monoclinic hafnium triselenide (HfSe$_{3}$) (#11), uniaxial [010] strain of +1.5% | HSE06+D3 | cell parameter a 5.354 Å | lattice constant b 3.765 Å | c 9.557 Å | ρ 7.220 g/cm3 | average nearest-neighbor distance 2.524 Å | minimum first-shell distance around Se 2.342 Å; vs lab value: HfSe3 (P21/m): a = 5.379 Å (295 K, powder X-ray diffraction, on the paper's own axes)
orthorhombic Cd$_{2}$HgS$_{4}$Sn (#65) | PET-MAD-S 1.6 (machine-learned potential) | frequency of the lowest Γ-point optical mode (negative values denote imaginary frequencies) 50.96 1/cm
orthorhombic Ge$_{6}$WZr$_{2}$ (#21) | PET-OMat-S (machine-learned potential) | volume per atom 17 Å3/atom
tetragonal CoHfInTi (#99) | PBEsol+DMFT | largest local d moment surviving at long times in the paramagnet 0.434 μ_B | maximum instantaneous local moment of a d shell 1.648 μ_B | mass enhancement m*/m 1.368